DFT (PBEsol) gives Zn₂SSe (space group R3m) an atomic volume of 20.8 Å^3/atom.

DFT (PBEsol) gives Zn₂HgCdS₄ (space group Cm) ((100) plane strained biaxially by -1%) an atomic volume of 21.8 Å^3/atom.

DFT-LDA predicts that NiFeGe (space group P6₃/mmc) ((112̄0) plane strained biaxially by +2.4%) (remark: doubtful) has an atomic volume of 11.5 Å^3/atom.

PET-MAD-S 1.6 (machine-learned potential) predicts that HfZrAs2P2 (space group Pm) (-2.4% uniaxial strain along [100]) has an atomic volume of 17.6 Å^3/atom.

PET-OMat-S (machine-learned potential) gives Sn₆In₂AgAu (space group C2) an atomic volume of 26.3 Å^3/atom.

DFT (PBE) predicts that Cs2LiInCl6 (space group R-3m) has an atomic volume of 30.0 Å^3/atom. Experiment gives it a volume of 28.02 Å³/atom (diffraction).

GFN1-xTB (tight binding) gives MoTiS₂Se₂ (space group P3m1) (-0.5% uniaxial deformation along [11̄00]) (remark: doubtful: it relaxed to a cell whose proportions differ from the given one's by over 8%) an atomic volume of 18.5 Å^3/atom.

DFT (PBEsol) predicts that Hf₂InKO₆ (space group P4/mmm) (5 GPa) has an atomic volume of 13.1 Å^3/atom.

CHGNet 0.3.0 (machine-learned potential) predicts that Ruddlesden-Popper Sr2SnO4 (space group I4/mmm) has an atomic volume of 15.4 Å^3/atom.

MACE-MPA-0 (machine-learned potential) predicts that Co₂Mo (space group Fd3̄m) has an atomic volume of 12.0 Å^3/atom.

PET-OMat-S (machine-learned potential) gives Ta2CrC2 (space group R-3m) an atomic volume of 11.9 Å^3/atom.

DFT (PBE) predicts that Hg₂Mg₂S₃Se (space group P3m1) has an atomic volume of 26.4 Å^3/atom.

PET-OMat-S (machine-learned potential) gives Cr₆C₅ (space group C2/m) an atomic volume of 9.3 Å^3/atom.

DFT (PBEsol) predicts that wurtzite InAs (space group P63mc) (-2% biaxial strain in the (0001) plane) has an atomic volume of 27.4 Å^3/atom. Experimentally, unstrained InAs (F-43m) has a volume of 27.79 Å³/atom (diffraction).

r2SCAN+D4 gives hcp elemental rubidium an atomic volume of 94.3 Å^3/atom. In experiments on Rb (Im-3m), the volume is 88.70 Å³/atom (90 K, diffraction).

SevenNet-0 (machine-learned potential) predicts that SrFeNO2 (space group P4/mmm) (+1% biaxial strain in the (001) plane) has an atomic volume of 12.2 Å^3/atom.

DFT (PBEsol) gives YScGaN3 (space group Cm) an atomic volume of 11.8 Å^3/atom.

DFT (PBE) gives chalcopyrite copper gallium ditelluride (-0.75% uniaxial deformation along [001]) an atomic volume of 28.2 Å^3/atom.

WC predicts that Ni₆SbSe₂ (space group I4mm) has an atomic volume of 14.0 Å^3/atom.

DFT (PBE) predicts that OsAl2 (space group I4/mmm) has an atomic volume of 14.1 Å^3/atom.

rVV10 predicts that PtWSe₄ (space group P2/m) has an atomic volume of 22.6 Å^3/atom.

MACE-MPA-0 (machine-learned potential) gives ZnCdSeTe (space group P3m1) an atomic volume of 29.9 Å^3/atom.

Tersoff (force field) gives 4H-carborundum ((101̄0) plane strained biaxially by +0.5%) an atomic volume of 10.2 Å^3/atom. Experiment gives unstrained SiC (R3m) a volume of 10.35 Å³/atom (diffraction).

DFT (PBE) gives cubic perovskite CaSnO3 (space group Pm-3m) (at 4 GPa) an atomic volume of 13.0 Å^3/atom. Measurements on CaSnO3 (Pm-3m) at ambient pressure find a volume of 10.97 Å³/atom (diffraction).

PET-OMAD-S (machine-learned potential) predicts that Zn4Te3S (space group Cm) (P1 order with 46% unlike pairs) has an atomic volume of 25.6 Å^3/atom.

DFT (PBE) gives SnGe2N4 (space group R3m) (+2.4% biaxial strain in the (0001) plane) an atomic volume of 11.9 Å^3/atom.

BLYP gives MoWGeSi₃ (space group Amm2) an atomic volume of 14.8 Å^3/atom.

optB88-vdW gives PbBiAsI₂ (space group P6̄m2) an atomic volume of 46.5 Å^3/atom.

GFN1-xTB (tight binding) predicts that ZrS2 (space group Fm-3m) has an atomic volume of 20.4 Å^3/atom.

SevenNet-l3i5+D3(BJ) (machine-learned potential) gives BiSbSe₃ (space group R3m) an atomic volume of 27.0 Å^3/atom.

DFT (PBEsol) gives CuAl₂O₄ (copper(II) aluminate) (space group Fd3̄m) an atomic volume of 9.4 Å^3/atom. As measured, it has a volume of 9.33 Å³/atom (diffraction).

DFT (PBEsol) predicts that cubic germanium(II) telluride (space group Fm3̄m) has an atomic volume of 25.6 Å^3/atom. As measured, GeTe (Fm-3m) has a volume of 27.16 Å³/atom (diffraction).